Calculated properties

1. CdCl2-type NiCl2 (space group R-3m): r2SCAN+rVV10 volume 19.6 A^3/atom [experiment: volume = 20.31 Å³/atom (diffraction)]